Computed values

Q: What does DFT (r2SCAN) give for Mn2RuCu in P4/mmm, #123?
A: The shear modulus is 67 GPa and the Young's modulus is 175 GPa.

Q: What does DFT (r2SCAN) give for the (100) surface of half-Heusler YPdSb in F-43m (remark: on (100), next to Pd)?
A: The barrier to splitting adsorbed H2 in r2SCAN is 0.23 eV, the transition-state energy for splitting H2 in r2SCAN is -0.03 eV and the energy of H2's fragments side by side in r2SCAN is -0.10 eV.

Task: estimate the DFT (r2SCAN) result for the (101) surface of Pb3CdRu4O14 in Pmna.
Answer: surface energy 0.98 J/m²

Q: What does r2SCAN+rVV10 give for La9C56 in C2/m, #12?
A: The calculated band gap is 0.00 eV.

Task: estimate the DFT (r2SCAN) result for Sr4La12Ni16Sn29Sb3 in Cmm2, #35.
Answer: adsorption energy of H less that of CO by r2SCAN 1.46 eV

Q: What does DFT (r2SCAN) give for SrCaYTaO6 in P-1, #2?
A: The formation energy is -3.46 eV per atom.

Task: estimate the hybrid DFT (HSE06) result for Zn8SbO9F3 in Imm2, #44.
Answer: formation energy -1.69 eV per atom

Q: What does DFT (r2SCAN) give for the (101) surface of La2FeO4 in I4/mmm?
A: The surface energy is 1.00 J/m².

Task: estimate the r2SCAN+rVV10 result for the (0001) facet of NaNdSe2 in R-3m, #166.
Answer: surface energy 0.55 J/m²

Q: What does r2SCAN+rVV10 give for the (112) facet of AcCuAs2 in P21/m, #11?
A: The surface energy is 1.00 J/m².

Q: What does DFT (r2SCAN) give for CsSc4Ir12Zn2Sn2 in I4/mmm?
A: The mean surface energy of the equilibrium shape is 0.65 J/m², the share of the equilibrium shape on its main form of face is 73 %, the flatness of the equilibrium shape is 5.5, the elongation of the equilibrium shape is 1, the sphericity of the equilibrium shape is 0.59 and the formation energy of a 5 nm particle is -0.370 eV per atom.

Q: What does r2SCAN+rVV10 give for CsCu7Sn8 in P-3m1, #164?
A: The bulk modulus is 63 GPa.

Task: estimate the DFT (r2SCAN) result for Ba2ScCl7 in P21, #4.
Answer: net magnetic moment 0.00 μB per atom

In experiments on ScVO4 (I41/amd), the optical gap is 3.49 eV (77 K, lowest band of the luminescence excitation spectrum).
Q: What does hybrid DFT (HSE06) give for ScVO4 in P2/c, #13?
A: The calculated band gap is 3.37 eV.

Q: What does r2SCAN+U give for BaBi2O4 in C2/m?
A: The density is 6.65 g/cm³ and the energy above competing phases is 41 meV/atom.

Task: estimate the DFT (r2SCAN) result for Ca2Ir2In in Immm, #71.
Answer: shear modulus 40 GPa and Young's modulus 104 GPa